Calculated properties

| compound | space group | case | experimental value | theory | remark | result |
|---|---|---|---|---|---|---|
| tin(II) bromide | Pnma | - | band gap = 3.4 eV | GW (G0W0 from r2SCAN) | - | calculated direct gap Eg,dir 3.611 eV |
| LaPdAs | I4_1md | - | - | DFT-PBEsol | - | isotropic shear modulus μ (Hill approximation) 36.66 GPa; E_Hill 98.53 GPa; stiffness matrix element C11 148.4 GPa; stiffness matrix element C12 77.78 GPa; stiffness matrix element C13 77.52 GPa; stiffness matrix element C33 189.9 GPa |
| CrRh6Ag | P4/mmm | - | - | DFT-PBEsol | - | N(E) within ~0.2 eV of EF 1.057 states/eV per atom; DOS spin polarization near EF 12.29 %; isotropic shear modulus μ (Hill approximation) 134.1 GPa; E_Hill 342.6 GPa; stiffness matrix element C11 384.8 GPa; stiffness matrix element C12 206.8 GPa |
| rutile zinc fluoride | - | - | volume = 11.56 Å³/atom (diffraction) | SevenNet-0 (machine-learned potential) | - | volume per atom 12.2 A^3/atom |
| carbon dioxide | R-3c | at 0.5 GPa | CO2 (Pa-3) at ambient pressure: volume = 14.82 Å³/atom (150 K, diffraction) | PET-MAD-S 1.6+D3(BJ) (machine-learned potential) | - | volume per atom 13.6 A^3/atom |
| Au2MnF6 | C2/m | - | - | vdW-DF-C09 | - | calculated bandgap 0.00 eV |
| Cd5Be3Se6Te2 | R3m | - | - | DFT (r2SCAN) | - | volume per atom 25.8 A^3/atom |
| UPdSn | P6/mmm | - | - | hybrid DFT (HSE06) | - | N(E) within ~0.2 eV of EF 0.552 states/eV per atom; E − E(P63/mmc) 296.6 meV/atom |
| AlSbSiS | P3m1 | - | - | sX-LDA | - | calculated bandgap 1.04 eV |
| C24H56BiI9N4 | P-1 | - | optical gap = 1.58 eV (absorption onset) | DFT (LDA) | - | calculated direct gap Eg,dir 2.075 eV |
| ZnAl2GeO6 | R3 | - | - | hybrid DFT (HSE06) | - | calculated direct gap Eg,dir 5.633 eV |
| Al4GaAs5 | I-4 | - | - | DFT (r2SCAN) | - | hole eff. mass (directional harmonic avg.) 0.241 m_e |
| CaAsS3 | R-3 | on the lattice of CaPS3 | - | HSE06+D3(BJ) | - | calculated bandgap 2.99 eV |
| VFe4AlSi2 | R-3m | R-3m order with 50% unlike pairs | - | DFT (r2SCAN) | - | E_f -0.32 eV per atom |
| MgAl2SnO6 | P-3m1 | - | - | SevenNet-0 (machine-learned potential) | - | isotropic shear modulus μ (Hill approximation) 41.96 GPa; E_Hill 102.1 GPa; stiffness matrix element C11 246.7 GPa; stiffness matrix element C12 88.90 GPa; stiffness matrix element C13 14.20 GPa; stiffness matrix element C33 38.32 GPa |
| Na2BaPb2Te4 | C2/m | - | - | DFT-PBEsol | - | E_f -0.74 eV per atom |
| Sc6In2CN | P4/mmm | - | - | BLYP | - | E_f -0.99 eV per atom |
| vanadyl phosphate | C2/c | - | - | DSH | - | calculated direct gap Eg,dir 2.805 eV |
| alpha-Ta3Ge | - | +1.5% biaxial strain in the (001) plane | - | PET-OMAD-S (machine-learned potential) | - | volume per atom 17.3 A^3/atom |
| Na2AgP | Cmcm | - | - | DFT-PBEsol | - | a-axis lattice constant 8.637 Å; length of lattice vector b 7.070 Å; unit-cell edge length c 5.548 Å; D_calc 3.624 g/cc; mean nearest-neighbour distance 2.688 Å |
| PbMn2Cl6 | P-31m | +2% uniaxial strain along [0001] | - | DFT-PBEsol | doubtful | hole eff. mass (directional harmonic avg.) 1.237 m_e |
| Pu2Pt2Ge | P4/mbm | - | - | r2SCAN-L | not the ground state | total magnetic moment per atom 1.98 Bohr magnetons per atom |
| pyrochlore Y2Mo2O7 | - | at 5 GPa | - | DFT (r2SCAN) | - | calculated bandgap 0.00 eV |
| Y4Hf3Zr3O18 | Cm | at 7.5 GPa | - | SevenNet-0 (machine-learned potential) | - | volume per atom 13.9 A^3/atom |